Computed values

- CoPd6Si (space group P4/mmm, tetragonal): DFT-PBE magnetic moment 0.0 μB per atom
- LaY3N4 (space group Cmmm, orthorhombic), +2% biaxial strain in the (001) plane: DFT-PBEsol strain energy 12.51 meV per atom, mean in-plane stress (negative in compression) 6.459 GPa
- TiIr3O8 (space group P2/m), +1% uniaxial strain along [001]: DFT (LDA) density of states N(E) averaged over approximately E_F ± 0.4 eV 0.396 states/eV per atom, strain energy 0.305 meV per atom, uniaxial tensile stress (negative in compression) 0.947 GPa
- LaLu2SbO6 (space group R32, rhombohedral): SevenNet-0 (machine-learned potential) (remark: without LO-TO splitting) maximum zone-center phonon frequency (no LO-TO splitting) 619 cm⁻¹
- TiTa2W3 (space group P2/m, monoclinic), +2.4% biaxial strain in the (100) plane: DFT-PBE density of states N(E) averaged over approximately E_F ± 0.2 eV 1.058 states/eV per atom, strain energy 20.46 meV per atom, mean in-plane stress (negative in compression) 7.874 GPa
- SnGe3 (space group P-4m2, tetragonal), +2% biaxial strain in the (100) plane, other dimensions held: DFT (LDA) (remark: without LO-TO splitting) maximum zone-center phonon frequency (no LO-TO splitting) 252 cm⁻¹
- Ag2NiO2 (space group R-3m, rhombohedral): RPBE mean atomic volume 13 Å3/atom; vs lab value: volume = 11.82 Å³/atom (diffraction)
- Pb5SSe2Te2 (space group R3m): DFT-PBE (remark: doubtful: it includes the strain energy of another functional's geometry) formation energy from the elements -0.5 eV/atom
- SnBiBr (space group P3m1, trigonal): r²SCAN+D3(BJ) mean atomic volume 34 Å3/atom
- CdHg2SeTe2 (space group P3m1, trigonal): DFT-r2SCAN bulk modulus B_0 43 GPa
- WMoO6 (space group P2_1, monoclinic), +1.5% uniaxial strain along [100]: DFT-r2SCAN (remark: doubtful: the cells may differ in a second way, such as a distortion that only some of them made, so their differences needn't come from the stated change) electron effective mass 0.51 m₀
- titanium(IV) oxide(B), +3.6% uniaxial strain along [001]: CHGNet 0.3.0 (machine-learned potential) mean atomic volume 12 Å3/atom; vs lab value: unstrained TiO2 (P42/mnm): volume = 10.41 Å³/atom (diffraction)
- mercury(II) sulfide (space group P6_3mc, hexagonal): WC (remark: without LO-TO splitting) maximum zone-center phonon frequency (no LO-TO splitting) 293 cm⁻¹; vs lab value: HgS (P3121): highest zone-centre phonon = 342 cm⁻¹ (Raman and infrared spectroscopy)
- MgZnTe2 (space group P-4m2, tetragonal), +2.4% biaxial strain in the (110) plane: DFT (LDA) hole effective mass m_h* harmonically averaged over directions 0.243 m₀
- InAlO3 (space group R-3, rhombohedral): HSE06@PBE theoretical minimum vertical band gap 4.479 eV
- tin(II) oxide (space group Fm-3m, cubic): DFT-PBE mean atomic volume 17 Å3/atom; vs lab value: SnO (P4/nmm): volume = 17.46 Å³/atom (diffraction)